Computed values

orthorhombic barium sulphate in Pnma, No. 62 by vdW-DF3-opt2 -> isotropic shear modulus 20.5 GPa, isotropic Young's modulus 55.3 GPa, isotropic Poisson's ratio 0.346, elastic constant C11 98.6 GPa, elastic constant C12 54.6 GPa, elastic constant C13 35.1 GPa; vs experiment: shear modulus 22.8 GPa (295 K, Voigt-Reuss-Hill average of measured elastic constants), Young's modulus 57.8 GPa (barite, polycrystal, natural massive barite), Poisson's ratio 0.33 (barite)
cubic niobium(III) nitride in Fm-3m, No. 225 by MS2 -> isotropic shear modulus 137 GPa, isotropic Young's modulus 361 GPa, isotropic Poisson's ratio 0.318, elastic constant C11 730 GPa, elastic constant C12 131 GPa, elastic constant C13 131 GPa; vs experiment: shear modulus 165 GPa (Voigt average of elastic constants measured by neutron scattering), Young's modulus 400 GPa (sound velocity), Poisson's ratio 0.26 (sound velocity), C11 608 GPa (295 K, neutron scattering), C12 134 GPa (295 K, neutron scattering)
cubic cobaltosic oxide by revPBE -> isotropic shear modulus 81.6 GPa, isotropic Young's modulus 215 GPa, isotropic Poisson's ratio 0.314, elastic constant C11 283 GPa, elastic constant C12 147 GPa, elastic constant C13 147 GPa; vs experiment: shear modulus 83.7 GPa (polycrystal, 295 K, resonant ultrasound spectroscopy), Young's modulus 219 GPa (polycrystal, 295 K, resonant ultrasound spectroscopy), Poisson's ratio 0.308 (polycrystal, 295 K, resonant ultrasound spectroscopy)
cubic BiPdLa in F-43m, No. 216 by vdW-DF2 -> isotropic shear modulus 23.3 GPa, isotropic Young's modulus 61.6 GPa, isotropic Poisson's ratio 0.320, elastic constant C11 92.0 GPa, elastic constant C12 39.5 GPa, elastic constant C13 39.5 GPa; vs experiment: Young's modulus 83 GPa (half-Heusler, polycrystal, PEM)
diopside (CaMgSi2O6) in C2/c by rev-vdW-DF2 -> isotropic shear modulus 69.5 GPa, isotropic Young's modulus 172 GPa, isotropic Poisson's ratio 0.241, elastic constant C11 208 GPa, elastic constant C12 73.5 GPa, elastic constant C13 57.6 GPa; vs experiment: shear modulus 67 GPa (clinopyroxene, 298 K), Young's modulus 165 GPa (diopside, polycrystal, quasi-isotropic average), Poisson's ratio 0.26 (diopside, isotropic mean value for mineral)
B6O in R-3m by r²SCAN+rVV10 -> isotropic shear modulus 219 GPa, isotropic Young's modulus 503 GPa, isotropic Poisson's ratio 0.148, elastic constant C11 618 GPa, elastic constant C12 129 GPa, elastic constant C13 49.6 GPa; vs experiment: shear modulus 204 GPa (isotropic average), Young's modulus 484 GPa (polycrystal, 99% dense, pulse-echo ultrasound)
Cr3Si in Pm-3n by PBE0 -> isotropic shear modulus 73.3 GPa, isotropic Young's modulus 176 GPa, isotropic Poisson's ratio 0.201; vs experiment: shear modulus 137 GPa, Young's modulus 342 GPa (single crystal, Voigt-Reuss mean of ultrasonic elastic constants), Poisson's ratio 0.286
2H-molybdenum(IV) selenide by vdW-DF3-opt2 -> isotropic shear modulus 36.3 GPa, isotropic Young's modulus 88.0 GPa, isotropic Poisson's ratio 0.213, elastic constant C11 180 GPa, elastic constant C12 42.5 GPa, elastic constant C13 12.9 GPa; vs experiment: C11 191 GPa (single crystal, micro-Brillouin light scattering), C12 49 GPa (single crystal, micro-Brillouin light scattering)
B2 TiCo in Pm-3m by vdW-DF3-opt2 -> isotropic shear modulus 59.2 GPa, isotropic Young's modulus 160 GPa, isotropic Poisson's ratio 0.347, elastic constant C11 246 GPa, elastic constant C12 138 GPa, elastic constant C13 138 GPa; vs experiment: shear modulus 54 GPa, Young's modulus 143 GPa, C11 203 GPa (rectangular parallelepiped resonance), C12 129 GPa (rectangular parallelepiped resonance)
Ta4AlC3 in P63/mmc by r²SCAN+rVV10 -> isotropic shear modulus 161 GPa, isotropic Young's modulus 399 GPa, isotropic Poisson's ratio 0.236, elastic constant C11 468 GPa, elastic constant C12 162 GPa, elastic constant C13 155 GPa; vs experiment: shear modulus 132 GPa, Young's modulus 324 GPa, Poisson's ratio 0.23 (β)
B2 NiAl in Pm-3m by vdW-DF2 -> isotropic shear modulus 58.7 GPa, isotropic Young's modulus 155 GPa, isotropic Poisson's ratio 0.318, elastic constant C11 180 GPa, elastic constant C12 123 GPa, elastic constant C13 123 GPa; vs experiment: shear modulus 71.5 GPa (polycrystal, 295 K), Young's modulus 206 GPa (B2), Poisson's ratio 0.313 (polycrystal, 295 K), C11 212 GPa, C12 143 GPa (B2, single crystal, 298 K)
monoclinic CrNaSi2O6 in C2/c, No. 15 by PBE+U -> isotropic shear modulus 71.1 GPa, isotropic Young's modulus 178 GPa, isotropic Poisson's ratio 0.250, elastic constant C11 202 GPa, elastic constant C12 83.2 GPa, elastic constant C13 53.2 GPa
Ca3Ga3TaSi2O14 in P321 by PBE0 -> isotropic shear modulus 36.1 GPa, isotropic Young's modulus 97.7 GPa, isotropic Poisson's ratio 0.351, elastic constant C11 157 GPa, elastic constant C12 74.1 GPa, elastic constant C13 77.6 GPa; vs experiment: C11 159.8 GPa (4.2 K, ultrasonic pulse-echo), C12 83.15 GPa (4.2 K, ultrasonic pulse-echo), C13 85.5 GPa (impedance and pulse-echo)
C in Fd-3m by r²SCAN+D4 -> isotropic shear modulus 553 GPa, isotropic Young's modulus 1181 GPa, isotropic Poisson's ratio 0.0675, elastic constant C11 1120 GPa, elastic constant C12 123 GPa, elastic constant C13 123 GPa; vs experiment: shear modulus 532.6 GPa (diamond, single crystal, GHz-ultrasonic interferometry), Young's modulus 1200 GPa (diamond, natural diamond), Poisson's ratio 0.068 (diamond, from Voigt-averaged single-crystal constants), C11 1076.4 GPa (cubic, 298 K), C12 125 GPa (diamond, 300 K)
Ti5Si3 in P63/mcm by AM05 -> isotropic shear modulus 102 GPa, isotropic Young's modulus 249 GPa, isotropic Poisson's ratio 0.224, elastic constant C11 303 GPa, elastic constant C12 120 GPa, elastic constant C13 58.0 GPa; vs experiment: shear modulus 96 GPa (single crystal, Hill average of elastic constants measured by resonance), Young's modulus 234 GPa (single crystal, Hill average of elastic constants measured by resonance), Poisson's ratio 0.22 (hexagonal D88 (Mn5Si3 type), single crystal, derived from measured single-crystal elastic constants), C11 285 GPa (hexagonal Ti5Si3, 298 K), C12 106 GPa (single crystal, rectangular parallelepiped resonance), C13 53.4 GPa (single crystal, rectangular parallelepiped resonance)
half-Heusler titanium cobalt antimonide by HSEsol -> isotropic shear modulus 92.2 GPa, isotropic Young's modulus 235 GPa, isotropic Poisson's ratio 0.276, elastic constant C11 324 GPa, elastic constant C12 100 GPa, elastic constant C13 100 GPa; vs experiment: Young's modulus 196 GPa (sound velocities)
c-boron nitride by HSEsol -> isotropic shear modulus 418 GPa, isotropic Young's modulus 937 GPa, isotropic Poisson's ratio 0.122, elastic constant C11 851 GPa, elastic constant C12 194 GPa, elastic constant C13 194 GPa; vs experiment: shear modulus 405 GPa (cubic (c-BN)), Young's modulus 850 GPa (cubic, polycrystal, bulk, 100 nm indent depth, nanoindentation), Poisson's ratio 0.15 (cubic), C11 820 GPa (cubic, 298 K), C12 190 GPa (cubic, 298 K)
half-Heusler PdErSb by B3LYP -> isotropic shear modulus 42.8 GPa, isotropic Young's modulus 110 GPa, isotropic Poisson's ratio 0.290, elastic constant C11 134 GPa, elastic constant C12 64.6 GPa, elastic constant C13 64.6 GPa; vs experiment: Young's modulus 123 GPa (half-Heusler, polycrystal, spark plasma sintered, PEM)
cubic Mn4Be3Si3O12S in P-43n, No. 218 by PBE+U -> isotropic shear modulus 45.7 GPa, isotropic Young's modulus 120 GPa, isotropic Poisson's ratio 0.318, elastic constant C11 160 GPa, elastic constant C12 85.5 GPa, elastic constant C13 85.5 GPa
hexagonal pentacalcium fluoride triphosphate in P63/m, No. 176 by r²SCAN+D3 -> isotropic shear modulus 45.4 GPa, isotropic Young's modulus 118 GPa, isotropic Poisson's ratio 0.301, elastic constant C11 159 GPa, elastic constant C12 53.6 GPa, elastic constant C13 68.0 GPa; vs experiment: shear modulus 46.6 GPa (fluorapatite, isotropic polycrystal average), Young's modulus 120 GPa (single crystal), Poisson's ratio 0.27 (fluorapatite), C11 143.4 GPa (fluorapatite, single crystal, 298 K), C12 50 GPa (by ultrasound, on a single crystal), C13 63.1 GPa (by ultrasound, on a single crystal)
zircon-type dysprosium orthovanadate by rev-vdW-DF2 -> isotropic shear modulus 51.6 GPa, isotropic Young's modulus 138 GPa, isotropic Poisson's ratio 0.334, elastic constant C11 254 GPa, elastic constant C12 49.3 GPa, elastic constant C13 85.4 GPa; vs experiment: C11 242 GPa (tetragonal I4_1/amd, 298 K, Brillouin scattering), C12 50 GPa
cubic cadmium monosulfide in F-43m, No. 216 by r²SCAN0 -> isotropic shear modulus 18.2 GPa, isotropic Young's modulus 49.9 GPa, isotropic Poisson's ratio 0.370, elastic constant C11 77.2 GPa, elastic constant C12 57.3 GPa, elastic constant C13 57.3 GPa; vs experiment: CdS (P63mc): shear modulus 15 GPa, Young's modulus 41 GPa (polycrystal, 298 K), Poisson's ratio 0.364 (isotropic average of measured elastic constants)
chalcopyrite cadmium silicon diphosphide by PBE+D3 -> isotropic shear modulus 39.4 GPa, isotropic Young's modulus 102 GPa, isotropic Poisson's ratio 0.293, elastic constant C11 123 GPa, elastic constant C12 60.4 GPa, elastic constant C13 67.2 GPa
ferroelectric sodium nitrite by RPBE -> isotropic shear modulus 9.89 GPa, isotropic Young's modulus 25.3 GPa, isotropic Poisson's ratio 0.280, elastic constant C11 23.2 GPa, elastic constant C12 9.6 GPa, elastic constant C13 11.5 GPa